DFT results

We ran r²SCAN+D3(BJ) on a 2D form of ZrSn3Se8 (P2/m, No. 10) (1L nanosheet) and found that its formation energy per atom is -0.6 eV atom⁻¹.
When the neutral aluminum vacancy (next to 4 Al and 10 Mo) in Mo4Al3 (I4/mmm, No. 139) (35-atom host supercell, Al-rich regime) is calculated with DFT-LDA (remark: doubtful: it includes the strain energy of another functional's geometry), the formation energy is 3.8 eV.
When the (100) surface of Zr3Al2 (P42/mnm, No. 136) (15.2 Å thick film) is calculated with DFT-LDA, the workfunction is 3.9 eV.
When ZrMn6AlIn3Sn2 (P-6m2, No. 187) is calculated with DFT (PBEsol), the magnetic moment per atom is 0.9 μ_B/atom.
We ran DFT (r2SCAN) on Hf2TaRu (P4/mmm, No. 123) and found that its D(E) averaged from about 0.4 eV below to about 0.4 eV above EF is 0.820 states/eV per atom.
When the (10-11) surface of Y4Ir2Pd (R-3m, No. 166) (8.2 Å thick film) is calculated with DFT (PBEsol), the surface energy is 1.4 J m⁻².
We ran DFT-LDA on Al2Si2SO5 (Cm, No. 8) and found that its V/N is 12 A^3/atom.
We ran N12 on the neutral sulfur vacancy in HfGaS (P4/nmm, No. 129) (48 atoms per supercell) and found that its D(E) averaged from about 0.4 eV below to about 0.4 eV above EF is 0.383 states/eV per atom.
We ran DFT (PBEsol) on the (100) surface of Zr3Cr2N5 (C2/m) (4.4 Å film) and found that its workfunction is 4.5 eV.
We ran DFT (PBEsol) on a (101)-cut slab of Sc2O (~12 Å thick, outermost Sc replaced by Lu) and found that its workfunction is 3.1 eV.
We ran optB86b-vdW on the (110) surface of AgCuSn (F-43m, No. 216) (8.6 Å thick film) (remark: doubtful: it includes the strain energy of another functional's geometry) and found that its surface energy is 1.0 J m⁻².
When the (010) surface of AuAsTe (Pnma, No. 62) (9.0 Å thick film) is calculated with SevenNet-l3i5 (machine-learned potential), the surface energy is 0.1 J m⁻².
We ran DSH on Cl substituting for F (site 4 of 6) in BaBi2F12 (P-1) (1 in 24) (remark: doubtful) and found that its calculated widest gap in the density of states around EF is 5.790 eV.
When neutral hydrogen in an interstitial position in Th3P4-type Hf3N4 (28-atom host supercell, N-rich regime) is calculated with DFT (PBEsol), the formation energy is 2.1 eV.
When ZnCN2 (R-3m, No. 166) is calculated with DSH, the calculated bandgap is 4.5 eV. Experiment gives ZnCN2 (I-42d) a band gap of 4.32 eV (indirect gap).
When Ba4Mg3 (I4/mmm, No. 139) is calculated with DFT (PBEsol), the calculated bandgap is 0.0 eV.
We ran DFT (r2SCAN) on PdF4 (Fdd2, No. 43) and found that its calculated widest gap in the density of states around EF is 1.293 eV and its calculated ε(lowest unoccupied) − ε(highest occupied) is 1.293 eV.
We ran SevenNet-0 (machine-learned potential) on GeSe2 (P3121) and found that its V/N is 28 A^3/atom.
We ran hybrid DFT (HSE06) on Cu substituting for Pd in PdPtNi2Ge2 (P4mm) (1 in 4) and found that its substitution energy is 1.7 eV.
When Mn3ReAl2 (Amm2, No. 38) is calculated with PBEsol+DMFT, the largest lasting magnetic moment of any d shell in the paramagnetic regime is 0.578 μB, the largest instantaneous d-electron local moment is 2.123 μB and the mass enhancement m*/m is 1.470.
When a 2D form of Sn2Se3Te (Pmn21, No. 31) (2L) is calculated with HSE06+D3(BJ), the calculated direct band gap is 0.554 eV.
We ran hybrid DFT (HSE06) on the (110) surface of MgHf4Zr5 (P4/mmm) (8.9 Å film) and found that its workfunction is 3.7 eV.
When Nb4V3MoCr16 (P-43m) is calculated with DFT (r2SCAN) (remark: doubtful: the reference from which the result counts may be unsound), the formation energy per atom is 0.2 eV atom⁻¹.
We ran GFN1-xTB (tight binding) on GeSi6 (R-3m) and found that its calculated widest gap in the density of states around EF is 0.478 eV and its calculated ε(lowest unoccupied) − ε(highest occupied) is 0.478 eV.
We ran DFT (PBEsol) on the (010) surface of Ta2W4Mo (Cm, No. 8) (6.7 Å thick film) and found that its calculated bandgap is 0.0 eV.
When the (110) surface of Zr8N2O3 (C2/m, No. 12) (11.0 Å thick film) is calculated with hybrid DFT (HSE06) (remark: doubtful: it includes the strain energy of another functional's geometry), the surface energy is 2.1 J m⁻².
We ran DFT-LDA on the (100) surface of Ag2ZnSiO4 (I-4, No. 82) (9.9 Å thick film) and found that its ionisation energy is 6.4 eV.
When Ge substituting for Al in In2GaAlAs4 (R3m) (1 in 4) is calculated with DFT (r2SCAN), the unit-cell edge length a is 4.187 angstrom, the unit-cell edge length c is 40.89 angstrom, the mean dopant–neighbour distance over the 4 closest atoms is 2.555 angstrom and the change in cell volume per atom is 1.011 %.
When a (100)-cut slab of Cs3Rb2I5 (approximately 8 Å thick, {211} in cubic notation, with thallium replacing the outermost cesium) is calculated with hybrid DFT (HSE06), the calculated bandgap is 3.0 eV.
When a 2D form of InSbSe (Pm, No. 6) (1L nanosheet) is calculated with rVV10, the energy of cleavage is 0.3 J m⁻².
We ran DFT (PBEsol) on a nickel substitutional on chromium in A15 Cr3Rh (substitution level 1/24) and found that its substitution energy is 0.0 eV.
When a silicon substitutional on carbon (site 2 of 6) in Al4Hf2ZrC6 (R3m, No. 160) (substitution level 1/24) is calculated with vdW-DF3-opt1, the D(E) averaged from about 0.4 eV below to about 0.4 eV above EF is 0.134 states/eV per atom.